r2SCAN run on monoclinic WTa11B6 (Cm) finished: volume = 13.4 Å³/atom
r2SCAN+rVV10 run on monoclinic InBaAsTe (P2_1/c) finished: volume = 33.5 Å³/atom
r2SCAN run on TiVB3 (Pmma) finished: volume = 8.7 Å³/atom
r2SCAN+rVV10 run on Cs12Ag5BiCuV5Te24 (F222) finished: volume = 38.6 Å³/atom
r2SCAN+rVV10 run on monoclinic Hf3Sc2N6 (C2/m), no spin finished: volume = 11.3 Å³/atom
r2SCAN+rVV10 run on Ruddlesden–Popper Al2Pr2SrO7 finished: volume = 11.8 Å³/atom
r2SCAN run on δ-TaN finished: volume = 10.6 Å³/atom; vs experiment: TaN (P6/mmm): volume = 11.31 Å³/atom (diffraction)
r2SCAN run on orthorhombic Ga2Sc (Imma) finished: volume = 17.7 Å³/atom; vs experiment: volume = 18.06 Å³/atom (diffraction)
r2SCAN run on tetragonal Sc2CsOTe2 (P4/mmm) finished: volume = 27.9 Å³/atom
r2SCAN run on Mn2Ti7N9 (Fm-3m) finished: volume = 9.6 Å³/atom
r2SCAN run on monoclinic Cd2Li3SbO6 (C2/m) finished: volume = 11.2 Å³/atom
r2SCANh run on orthorhombic Ti5K9ON9 (Ima2) finished: volume = 18.6 Å³/atom
r2SCAN run on CaO2 (Pa-3) finished: volume = 13.2 Å³/atom
r2SCAN run on tetragonal MgAg2GeS4 (I-4) finished: volume = 22.4 Å³/atom
r2SCAN run on rhombohedral Au2WTa2C2 (R3m) finished: volume = 13.8 Å³/atom
r2SCAN run on tetragonal Co2FeMn (P4/mmm) finished: volume = 11.5 Å³/atom
r2SCAN run on HfZr2C3 (C2/m) finished: volume = 12.9 Å³/atom
r2SCAN run on orthorhombic Ni3Sb (Cmcm) finished: volume = 13.3 Å³/atom; vs experiment: Ni3Sb (Pmmn): volume = 13.02 Å³/atom (diffraction)
r2SCAN run on hexagonal Ru2LaBa3O9 (P6_3/mmc) finished: volume = 15.5 Å³/atom
r2SCAN run on rhombohedral LaRbO2 (R-3m) finished: volume = 19.8 Å³/atom; vs experiment: volume = 19.82 Å³/atom (diffraction)
r2SCAN run on cubic RuCa6O8 (Fm-3m) finished: volume = 14.0 Å³/atom
r2SCAN run on Zr6C5N (C2/m) finished: volume = 12.9 Å³/atom
HSE06 run on Rh4Ir2In3SbS4 (P2) finished: volume = 17.7 Å³/atom
r2SCAN run on triclinic Ag2Te3O8 (P-1) finished: volume = 14.6 Å³/atom